When CoSe (P63/mmc) is measured, the volume is 15.12 Å³/atom (diffraction). At the revPBE level, CoSe (space group P63/mmc) shows a volume of 15 Å³ per atom.